DFT results

Au1 K1 O8 S2 (#2) was studied in evGW0@PBEsol, where its calculated band gap equals 5.05 eV. Co1 Mn1 (#156) (under biaxial strain of +1.2% in the (10-10) plane) was studied in PBEsol, where its density of states within about 0.2 eV of the Fermi level equals 1.434 states/eV per atom, its mean Fermi velocity equals 2.415 10⁵ m/s, its spin polarisation near the Fermi level equals -2.44 %, its largest spin moment on one atom equals 1.269 μB, its energy relative to the unstrained cell equals 4.087 meV/atom and its mean in-plane stress, positive in tension equals 5.214 GPa. Within PET-OMat-S (machine-learned potential), Ni2 Ru1 W1 (#139) is found to have a lowest optical phonon at the zone centre (negative if imaginary) of 121.7 cm⁻¹. Ga1 Ni9 Sc2 (#123) was studied in r2SCAN (remark: doubtful: it includes the strain energy of another functional's geometry), where its energy of formation equals -0.34 eV per atom. Within HSEsol, Au1 Cu2 Ga1 Mg4 (#166) is found to have a calculated band gap of 0.00 eV. Ba2OsP2 (I4/mmm) (at 2 GPa) was studied in TM, where its calculated band gap equals 0.00 eV. Within MACE-MPA-0+D3(BJ) (machine-learned potential), ScGaO3 (Pmn21) (remark: without LO-TO splitting) is found to have a top optical phonon of 745 cm⁻¹. Ca2AuP (R3m) was studied in r2SCAN+D4, where its mean electron mass equals 0.48 electron masses. ordered CuIn0.5Ga0.5S2 (#121) (pressure: 4.5 GPa) was studied in HSE06, where its volume equals 19.0 Å³ per atom. Within SevenNet-0 (machine-learned potential), Ag1 Co1 Cu1 Pt1 (#25) (remark: without LO-TO splitting) is found to have a top optical phonon of 206 cm⁻¹. Within HSE06+D3, C5 N4 (#161) (remark: doubtful) is found to have a hole mass (harmonic mean over directions) of 3.662 m_e. Measurements on MgSiAs2 (I-42d) find an optical gap of 1.83 eV (at an unstated temperature). chalcopyrite MgSiAs2 (I-42d) was studied in CAM-B3LYP, where its calculated smallest direct gap equals 4.470 eV and its median energy of the optical transitions equals 7.663 eV.